{"formula": "tetragonal Be1 Li1 P1", "sg": "P4/nmm", "xc": "evGW0", "theoretical band-gap energy [eV]": 2.1}
{"formula": "tetragonal Ba1 Cu1 Nb1 Se4", "sg": "I-4", "xc": "HSE06", "theoretical band-gap energy [eV]": 2.1}
{"formula": "cubic strontium yttrium niobate", "sg": "Fm-3m", "xc": "HSE06", "theoretical band-gap energy [eV]": 4.5, "experiment": "Sr2YNbO6 (P21/c): band gap = 3.9 eV (powder, diffuse reflectance)"}
{"formula": "barite-type barium selenate", "case": "start: r²SCAN", "xc": "GW (G0W0 from r2SCAN)", "theoretical band-gap energy [eV]": 7.5}
{"formula": "trigonal cesium tungstate", "sg": "P-3m1", "xc": "r2SCAN", "theoretical band-gap energy [eV]": 5.3}
{"formula": "trigonal Ba1 Mg1 N2 Zn1", "sg": "P-3m1", "xc": "r2SCAN", "theoretical band-gap energy [eV]": 1.1}
{"formula": "rhombohedral Au3 Bi2 Cs3", "sg": "R-3m", "xc": "HSE06", "theoretical band-gap energy [eV]": 1.5}
{"formula": "tetragonal Hg1 Ni1 Pd2", "sg": "P4/mmm", "xc": "r2SCAN", "theoretical band-gap energy [eV]": 0.0}
{"formula": "tetragonal Ba2 Cu3 Fe1 O8 Sr2", "sg": "P-4m2", "xc": "HSE06", "theoretical band-gap energy [eV]": 2.6}
{"formula": "triclinic Cd1 Hg3 Sb4", "sg": "P-1", "case": "spin-unpolarized", "xc": "r2SCAN", "theoretical band-gap energy [eV]": 0.0}
{"formula": "rhombohedral As2 Cl1 Na1 O3", "sg": "R3m", "xc": "HSE06", "theoretical band-gap energy [eV]": 4.9}
{"formula": "tetragonal Cs1 F2 Rb1", "sg": "P4/mmm", "xc": "r2SCAN+rVV10", "theoretical band-gap energy [eV]": 7.0}
{"formula": "TlNbO3", "sg": "Ima2", "xc": "HSE06", "theoretical band-gap energy [eV]": 1.7}
{"formula": "tetragonal Mg2 P2 Sr1", "sg": "I4/mmm", "xc": "HSE06", "theoretical band-gap energy [eV]": 1.3}
{"formula": "(H2POF)(PF3)", "sg": "P-1", "xc": "r2SCAN+rVV10", "theoretical band-gap energy [eV]": 5.7}
{"formula": "rhombohedral Br3 Cs4 Ra1 Sb1", "sg": "R3m", "xc": "HSE06", "theoretical band-gap energy [eV]": 1.1}